DFT results

Bi4GeSe8Sn (space group Cm), 2D form, 1-layer-thick film / rev-vdW-DF2 / heat of formation: -0.31 eV atom⁻¹
CoNiPdRuSi8 (space group Cm) / PBE / heat of formation: -0.31 eV atom⁻¹
L10 IrV, at a (001) biaxial strain of +0.75% / optB88-vdW / D(E) averaged from about 0.4 eV below to about 0.4 eV above E_F: 1.075 states/eV per atom
Bi3SbTe6, neutral bismuth on the tellurium site (site 2 of 6) in a sheet, simulation box of 20 atoms / PBEsol / vertical distance between the top and bottom atoms: 7.604 Å / mean outward displacement of first-shell atoms from the defect site: -0.055 Å / maximum atomic displacement in the host lattice: 0.086 Å
Si3CGe2 (space group I-4m2), Al substituting for Si (next to 4 Ge), 16.7% Al / WC (remark: doubtful) / D(E) averaged from about 0.4 eV below to about 0.4 eV above E_F: 0.209 states/eV per atom
alpha-SSn / MS2 / heat of formation: -0.47 eV atom⁻¹; vs experiment: formation enthalpy -100 kJ/mol, or -0.518 eV/atom (298 K)
HfSe4Ti (space group Pc), (010) face, 12.9 Å slab / WC / ionization potential (IP): 5.75 eV
InSe (space group R3m), sheet, 1 layer / optB86b-vdW / EA: 4.54 eV; vs experiment: InSe (layered, R3m): electron affinity 4.45 eV (few layers)
As2CaCd2 (space group P-3m1), (11-20) face, 6.7 Å slab / HSE06@PBE / calculated minimum vertical band gap: 0.700 eV
Ge (space group I41/amd), at a (001) biaxial strain of +0.5% / PBEsol / D(E) averaged from about 0.4 eV below to about 0.4 eV above E_F: 0.037 states/eV per atom
AgBiClP (space group R3m) / PBEsol+D3 / reciprocal of the direction-averaged inverse hole effective mass: 0.422 m0 / VRH shear modulus G: 17.08 GPa / E_Hill: 47.08 GPa / elastic stiffness coefficient c11: 98.12 GPa / elastic stiffness coefficient c12: 46.81 GPa
MgO6Si2Zn (space group R3), vanadium atom occupying a silicon lattice site (site 1 of 2), doped with 7.14% vanadium / HSE03 / calculated energy gap between occupied and unoccupied states: 2.988 eV / M_tot per cell: 1 μB / maximum atom-resolved spin moment: 0.799 μB
CNNbTa (space group R3m), neutral nitrogen monovacancy, simulation box of 28 atoms / PBEsol / mean outward displacement of first-shell atoms from the defect site: -0.003 Å / maximum atomic displacement in the host lattice: 0.060 Å
C3HfNbTa (space group I4mm), (110) face, 9.1 Å slab / rSCAN (remark: doubtful: it includes the strain energy of another functional's geometry) / surface energy per unit area: 1.56 J/m²
Al2SeTe, arsenic atom occupying a tellurium lattice site (site 3 of 3) in a sheet, doped with 16.7% arsenic / r²SCAN / M_tot per cell: 1 μB / maximum atom-resolved spin moment: 0.251 μB
O4SiZr (space group Pmc21) / PBEsol / calculated band gap E_g: 4.37 eV; vs experiment: O4SiZr (body-centred tetragonal, I41/amd): band gap 6.5 eV (approximate experimental value)
Sr2CoH6 (space group Fm-3m), (111) surface, 17.2 Å film / PBEsol / vacuum work function: 1.23 eV
CGe3Si4 (space group P-43m) / PBEsol / D(E) averaged from about 0.4 eV below to about 0.4 eV above E_F: 0.111 states/eV per atom / alloy formation enthalpy from the F-43m parent compounds SiC and SiGe: 259.6 meV per atom
Al9NbTaTi (space group Fmm2), gallium atom occupying an aluminum lattice site (next to 8 Al, 1 Nb, 1 Ta and 2 Ti), 1 of 27 replaced / PBE / substitution energy: 0.02 eV
C3HfTa2 (space group Immm) / PET-MAD-S 1.6 (machine-learned potential) (remark: without LO-TO splitting) / highest-frequency Γ mode without LO–TO splitting: 605 cm⁻¹
MnPtSb (space group F-43m) / r²SCAN / D(E) averaged from about 0.4 eV below to about 0.4 eV above E_F: 0.281 states/eV per atom / spin polarization ratio near the Fermi energy: 48.15 % / maximum atom-resolved spin moment: 4.068 μB; vs experiment: ordered moment 4.02 μB (for Mn, the spin part alone, by x-ray magnetic circular dichroism)
HfZrTi2Si8 (space group Cm), neutral Hf interstitial, 24-atom cell / PBEsol (remark: doubtful: a label or description may not fit the structure that was computed) / D(E) averaged from about 0.4 eV below to about 0.4 eV above E_F: 0.438 states/eV per atom
SSe7Sn4 (space group C2) / GW (G0W0@PBE) / calculated band gap E_g: 2.26 eV
wurtzite AlSb, (11-20) face, 6.6 Å slab / PBE+D3(BJ) / ionization potential (IP): 5.00 eV; vs experiment: AlSb (F-43m): ionisation energy 5.2 eV